DFT results

AlB<sub>2</sub>N<sub>3</sub> [#8] | rev-vdW-DF2 | volume: 9 Å³/atom
Cu<sub>2</sub>O [#224] | DFT-PBEsol | volume: 13 Å³/atom [measured: volume 12.97 Å³/atom (diffraction)]
MgInAlO4 [R3m], +2% uniaxial strain along [0001] | MS0 | volume: 11 Å³/atom
Cd<sub>2</sub>Sn<sub>2</sub>As<sub>2</sub>BiSb [#5], pressurized to 1 GPa | HISS | volume: 31 Å³/atom
Sc<sub>8</sub>Si<sub>5</sub>C [#82] | PET-OMat-S (machine-learned potential) | volume: 19 Å³/atom
LaZrPO<sub>6</sub> [#149] | r2SCAN+D3(BJ)-ATM | volume: 13 Å³/atom
Si5GeSn4 [R3m], at 2 GPa | rev-vdW-DF2 | volume: 26 Å³/atom
WV2S6 [R-3] | rVV10 | volume: 18 Å³/atom
Ba2RuRhSn2 [P-4m2] | DFT-r2SCAN | volume: 29 Å³/atom
NaLiZrSe<sub>3</sub> [#12], +1.6% (001) biaxial strain | DFT-HSE06 | volume: 23 Å³/atom
PdAl<sub>4</sub>Si [#123] | DFT-r2SCAN | volume: 17 Å³/atom
SrPd<sub>2</sub>Pt<sub>2</sub>Ag [#44] | SevenNet-0 (machine-learned potential) | volume: 19 Å³/atom
ZrGeO4 [Cmmm], -2.25% biaxial strain in the (010) plane | DFT (LDA) | volume: 11 Å³/atom [measured: unstrained ZrGeO4 (I41/a): volume 10.41 Å³/atom (diffraction)]
Rb<sub>2</sub>AuCuSe<sub>2</sub> [#12] | PBEsol+D3(BJ) | volume: 31 Å³/atom
MgGeAs<sub>2</sub> [#33] | vdW-DF-cx | volume: 26 Å³/atom
ordered Ba<sub>0.5</sub>Sr<sub>0.5</sub>GaAl [#99] | HISS | volume: 26 Å³/atom
Nb3Au [Cmmm] | PET-MAD-S 1.6 (machine-learned potential) | volume: 18 Å³/atom [measured: Nb3Au (Pm-3n): volume 17.56 Å³/atom (diffraction)]
Ba<sub>2</sub>PtAu [#38], pressurized to 3 GPa | N12 | volume: 29 Å³/atom
KLi4CuO2Se [P4/mmm] | vdW-DF3-opt1 | volume: 16 Å³/atom
C11b MoGe<sub>2</sub>, uniaxial strain ε = -2.4% along [100] | DFT-PBEsol | volume: 15 Å³/atom [measured: unstrained MoGe2 (Pnma): volume 15.65 Å³/atom (diffraction)]
ordered Hg<sub>0.4</sub>Zn<sub>0.6</sub>S [#160], uniaxial strain ε = +1% along [11-20] | SevenNet-l3i5 (machine-learned potential) | volume: 23 Å³/atom
PdAu<sub>5</sub> [#65] | DFT-HSE06 | volume: 17 Å³/atom
TiGaB [#187], -0.5% (0001) biaxial strain | OFR2 | volume: 12 Å³/atom
GaPS2TeSe [P1] | SCAN+rVV10 | volume: 26 Å³/atom